Calculated properties

Crystal & Symmetry & Method & Volume per atom [Å³ per atom] & observed \\
\hline
ScAs (scandium arsenide) & P6$_{3}$/mmc & r2SCAN & 21.1 & ScAs (Fm-3m): volume = 20.39 Å³/atom (diffraction) \\
Sc-Al compound ScAl$_{3}$ & P6$_{3}$/mmc & r2SCAN & 17.1 & - \\